With DFT-LDA, we obtain for CsGaTe2 (Ama2) a theoretical electronic band gap of 1.40 eV. With DD-r²SCANH, we obtain for PbH4 (C2/c) (at a pressure of 2 GPa) a theoretical Eg^dir of 5.945 eV. Calculations on Fe4Co6Pd5Pt (P-1) with BEEF-vdW (remark: doubtful: it includes the strain energy of another functional's geometry) yield a heat of formation of 0.08 eV atom⁻¹. Calculations on WGe2 (I4/mmm) (+1.2% isotropic strain within the (001) plane) with r2SCAN meta-GGA yield a volume per atom of 15.3 Å³/atom. With PBE0, we obtain for ScInGaCoO6 (R3) a theoretical Eg^dir of 5.346 eV. With DFT-LDA, we obtain for PtAgCuAl5 (P3m1) a density of states within about 0.2 eV of the Fermi energy of 0.270 states/eV per atom. With BEEF-vdW, we obtain for Zr2OF5 (Imm2) (using the Ti2OF5 cell parameters) a density of states within about 0.2 eV of the Fermi energy of 0.679 states/eV per atom. Calculations on Ba2AlPbS6 (P4/mmm) with DFT (PBEsol) yield a volume per atom of 24.6 Å³/atom. With DFT (PBEsol), we obtain for Zr2Ta2NbCo (C2/m) (+1% [001] uniaxial strain) a theoretical electronic band gap of 0.00 eV. With r2SCAN meta-GGA, we obtain for Ni2CuAgIn2 (Amm2) a density of states within about 0.2 eV of the Fermi energy of 0.444 states/eV per atom. Calculations on Cs2CuAuI6 (I4/mmm) with DFT-LDA yield a theoretical electronic band gap of 0.90 eV. Calculations on Ba3OS2 (P-3m1) (P3m1 order with 33% unlike pairs) with LDA (VWN) yield a theoretical electronic band gap of 1.94 eV. With HSE06 hybrid DFT, we obtain for Li7Cu (Cmmm) (using the Ag7Cu cell parameters) a density of states within about 0.2 eV of the Fermi energy of 0.364 states/eV per atom. Calculations on Hg4Se3S (Pm) with DFT-LDA (remark: doubtful: the cells may differ in a second way, such as a distortion that only some of them made, so their differences needn't come from the stated change) yield a spectral reflectance at 589 nm of 36.29 %. Calculations on Ti2RuFeO6 (Cm) with r2SCAN meta-GGA yield a magnetization M of 0.40 Bohr magnetons per atom. With vdW-DF3-opt1, we obtain for Hg2Cu2S3Te (Cm) (remark: doubtful: it includes the strain energy of another functional's geometry) a heat of formation of -0.16 eV atom⁻¹. Calculations on Hf2O (P-3m1) with r2SCAN meta-GGA yield a volume per atom of 15.2 Å³/atom. With optB88-vdW, we obtain for Sr2SnO4 (P21/c) an electron effective mass of 0.40 mₑ. Calculations on Ni6ZnPb (P-6m2) with MACE-MPA-0 (machine-learned potential) yield an incompressibility of 149 GPa. Calculations on GaSe2 (P1) (+1.6% [100] uniaxial strain) with optB86b-vdW yield a theoretical Eg^dir of 0.609 eV. Calculations on Ga2TeS (P3m1) (P3m1 order with 33% unlike pairs) with rev-vdW-DF2 yield a volume per atom of 26.3 Å³/atom. Calculations on α-quartz SiO2 with r2SCAN meta-GGA yield a volume per atom of 12.6 Å³/atom. In experiments on it, the volume is 12.56 Å³/atom (298 K, diffraction). With PBEsol+DMFT, we obtain for HfVF6 (Fm-3m) a maximum dynamically screened moment of a d shell in the paramagnetic state of 2.956 Bohr magnetons and a largest instantaneous d-shell magnetic moment of 2.983 Bohr magnetons. With HSE06 hybrid DFT, we obtain for Na2LiGaF6 (Fm-3m) a theoretical Eg^dir of 8.266 eV. Calculations on C2H6Te2 (P212121) with LC-ωPBE yield a theoretical electronic band gap of 8.16 eV. Calculations on Bi2SbGaS6 (R3m) with HISS+SOC yield a theoretical Eg^dir of 0.834 eV. With DFT (PBEsol), we obtain for SrCuMg2F8 (Cmmm) a volume per atom of 13.1 Å³/atom. Calculations on Co5Ni3Cu2 (Amm2) with DFT (PBEsol) yield a density of states within about 0.2 eV of the Fermi energy of 1.065 states/eV per atom, a spin polarisation near the Fermi level of -69.69 % and a largest single-site spin moment (m_max) of 1.719 Bohr magnetons. With HSE06 hybrid DFT, we obtain for Sr2Cu2O5 (Pbam) (-2% uniaxial strain along [001]) a volume per atom of 12.3 Å³/atom. With PET-OMat-S (machine-learned potential), we obtain for Sc2OsNi (P4/mmm) a lowest zone-center optical phonon frequency (negative if imaginary) of 140.3 1/cm. Calculations on CH4N2Se (Pmc21) (sheared by +5.4% between the [100] and [001] axes) with EV93 yield a theoretical electronic band gap of 3.08 eV. With DFT (PBEsol), we obtain for K2FeSe2 (Ibam) an incompressibility of 25 GPa.